First-principles data

Within PBEsol, tetragonal Fe4CuV5 (P4/mmm) is found to have a net moment of 0.10 μB per atom. Within PBEsol, orthorhombic CrPSiO (Pmc21) (AFM ↑↓↑↓) is found to have a net moment of 0.00 μB per atom. Within BEEF-vdW, orthorhombic FePtCo4 (Pmm2) is found to have a net moment of 1.65 μB per atom. Within HSE06, trigonal Ni2Co7 (P-31m) is found to have a net moment of 1.77 μB per atom. Ti2VSSe5 (P3m1) was studied in LDA, where its net moment equals 0.11 μB per atom. Within r2SCAN, Na3Mn2BiO6 (C2) (+2.25% biaxial strain in the (001) plane) is found to have a net moment of 0.00 μB per atom. orthorhombic Au5PtCoFe (Pmm2) was studied in WC, where its net moment equals 0.63 μB per atom. rhombohedral Al4RuCo2 (R3m) was studied in PBEsol, where its net moment equals 0.09 μB per atom. Within HSE06, trigonal RhKCsF6 (P3m1) (+1.5% [0001]/[1-100] shear strain) is found to have a net moment of 0.11 μB per atom. tetragonal ZnCr (P4/nmm) (AFM ↑↓↑↓) was studied in r2SCAN, where its net moment equals 0.00 μB per atom. In experiments on FeBiO3 (perovskite), the saturation moment per atom is 0.01 μB (in a saturating field, 5 K, weak ferromagnetism of canted antiferromagnet, epitaxial film, SQUID magnetometry). tetragonal FeBiO3 (P4mm) was studied in B3PW91, where its net moment equals 0.00 μB per atom. Within r2SCAN, tetragonal RhK2CsO2 (I4/mmm) (+3% (001) biaxial strain, out-of-plane dimension fixed) is found to have a net moment of 0.33 μB per atom. Within PBEsol, tetragonal Sn4Pd4EuSr (P4mm) is found to have a net moment of 0.69 μB per atom. Within r2SCAN, tetragonal IrCs2Br5 (P4/mmm) is found to have a net moment of 0.03 μB per atom. trigonal Ta2Mo2S3Te5 (P3m1) (in the Mo2V2S3Te5 lattice) was studied in HSE06, where its net moment equals 0.15 μB per atom. In the lab, unstrained Fe3Ge (Fm-3m) shows a saturation moment per atom of 1.323 μB (saturation magnetisation). cubic Fe3Ge (Fm-3m) (under uniaxial strain of +1.5% in the [111] direction, other dimensions fixed) was studied in MS2, where its net moment equals 1.54 μB per atom.